FrLiZnPo2 (I-4m2), (100) surface, 4.6 Å film by HSE06 → ⟨dNN⟩ 2.934 Å, vertical distance between the film's topmost and bottommost nuclei 5.847 Å, shortest interatomic distance d_min 2.635 Å
orthorhombic U4SbPN4 (Cmmm) by rVV10 → magnetic moment per atom 0.60 Bohr magnetons per atom
tetragonal SrNbNO2 (I4cm), (100) face, 11.1-Å-thick slab by PBEsol → theoretical band-gap energy 1.67 eV; vs experiment: bulk SrNbNO2 (alloy, I4/mcm): band gap = 1.9 eV (optical absorption edge)
orthorhombic ordered Ta0.75Nb0.25P (Imm2), (100) face, 4.9-Å-thick slab by LDA → DOS within ~0.2 eV of EF 0.872 states/eV per atom
tetragonal SrMoNiP2 (I-4m2), (100) face, 3.9-Å-thick slab by HSE06 → magnetic moment per atom 0.40 Bohr magnetons per atom
zinc blende gallium antimonide by PBE0 (remark: doubtful: differences from other cells or methods may come from unequal k-meshes, smearings or other settings) → theoretical max. energy gap near EF 1.597 eV, theoretical gap between the highest occupied and lowest unoccupied levels 1.597 eV; vs experiment: band gap = 0.81 eV (zincblende, 4 K)
tetragonal diplatinum silicide, point defect Mn_Si, on 1 of 8 sublattice sites by r²SCAN → mean dopant-site bond length (CN = 8) 2.549 Å
rhombohedral Ca4S3 (R-3m) by HSEsol → DOS within ~0.2 eV of EF 0.105 states/eV per atom
monoclinic Sr3Cr2O8 (C2) by PBEsol → min. optical phonon freq. at Γ (imag. as negative) 20.62 cm^-1
orthorhombic Ge5Si2C (Cmm2), point defect V_C⁰, periodic cell with 32 atoms by optPBE-vdW (remark: doubtful: a label or description may not fit the structure that was computed) → DOS within ~0.4 eV of EF 0.198 states/eV per atom
tetragonal tantalum phosphide (I4_1md), point defect B_P, on 1 of 18 sublattice sites by MACE-MPA-0+D3(BJ) (machine-learned potential) → substitution energy E_sub 1.82 eV
NbS (P-3m1) by SCAN+rVV10 → DOS within ~0.4 eV of EF 0.601 states/eV per atom
trigonal InGa3Te3S (P3m1), point defect Te_i⁰, 32-atom simulation cell, with respect to the elemental phases by r²SCAN (remark: doubtful: it includes the strain energy of another functional's geometry) → E_f 2.17 eV
tetragonal Sc2TaNbO8 (I-4) by AK13 → reciprocal of the direction-averaged inverse hole effective mass 2.072 m₀
hexagonal Ti6CuGa2 (P-62m) by PBEsol → formation energy from the elements -0.28 eV/atom
TaNbC2 (P-3m1), O substituting for C (next to 4 Nb and 1 Ta), 6.25% O by r²SCAN (remark: doubtful: differences from other cells or methods may come from unequal k-meshes, smearings or other settings) → DOS within ~0.4 eV of EF 0.407 states/eV per atom
SrAg2In5, film, in (010) orientation,, about 12 Å thick, orientation given in the ordered crystal's axes, with thallium in place of the outermost indium by HSE03 (remark: doubtful) → DOS within ~0.2 eV of EF 0.408 states/eV per atom
Sr4YSe5 (I4/m), Te substituting for Se (next to 4 Sr and 2 Y), 1 in 15 by r²SCAN → substitution energy E_sub 0.88 eV
orthorhombic TiCuB (Cmcm) by PBEsol → DOS within ~0.2 eV of EF 0.360 states/eV per atom, G_VRH 140.8 GPa, aggregate Young's modulus Y (VRH) 341.3 GPa, polycrystalline Poisson's ratio ν (Hill average) 0.211, longitudinal sound speed in the polycrystalline material 7.773 km s⁻¹, polycrystalline shear wave velocity 4.702 km s⁻¹
hexagonal HfMoN2 (P-6m2), vanadium-for-Mo substitution, 25% V doping by LDA → DOS within ~0.4 eV of EF 0.439 states/eV per atom
SrAuAs (P-6m2), (11-20) surface, 6.7 Å film by PBEsol → work function 3.90 eV
PtOF2, point defect Se_F (2-fold site) in a sheet, on 1 of 16 sublattice sites by SOGGA (remark: doubtful) → valence band maximum below the vacuum level 7.10 eV
tetragonal Ti4Mo2CoNi (I4/mmm) by r²SCAN → DOS within ~0.4 eV of EF 0.892 states/eV per atom, ΔH_mix relative to Ti2MoNi (P4/mmm) and Ti2MoCo (P4/mmm) 26.19 meV per atom
tetragonal CdSnWO6 (P4_2nm), point defect V_O⁰ (3-fold site), periodic cell with 36 atoms by HISS → theoretical max. energy gap near EF 2.380 eV, theoretical gap between the highest occupied and lowest unoccupied levels 2.380 eV
tetragonal Ti2Rh (I4/mmm), vanadium-for-Ti substitution, on 1 of 18 sublattice sites by HSEsol → DOS within ~0.4 eV of EF 0.327 states/eV per atom
tetragonal Cd2Zn3S4Se (I-4m2) by MACE-MPA-0 (machine-learned potential) → min. optical phonon freq. at Γ (imag. as negative) 45.00 cm^-1
hexagonal Mn6Ge2P (P-62m), (10-10) face, 10.9-Å-thick slab by r²SCAN → ⟨dNN⟩ 2.410 Å, vertical distance between the film's topmost and bottommost nuclei 9.597 Å, shortest interatomic distance d_min 2.293 Å
tetragonal TiRhCu (I4mm), (110) face, 11.1-Å-thick slab by BLYP → theoretical band-gap energy 0.00 eV
tetragonal ScRh2NiB (P4/mmm), point defect V_Ni⁰, 30-atom simulation cell, with respect to the elemental phases by HSE06 (remark: doubtful: it includes the strain energy of another functional's geometry) → E_f 1.28 eV
hexagonal Fe2Co (P-6m2), (11-20) face, 6.1-Å-thick slab by HSE06 (remark: doubtful) → work function 3.93 eV
tetragonal Nb14MoIn (P4/mmm), point defect V_Nb⁰ (site 5 of 5), 32-atom simulation cell, with respect to the elemental phases by PBEsol → E_f 2.83 eV
monoclinic In2GeSiO7 (Cm), point defect Sn_In, on 1 of 6 sublattice sites by r²SCAN → substitution energy E_sub 1.78 eV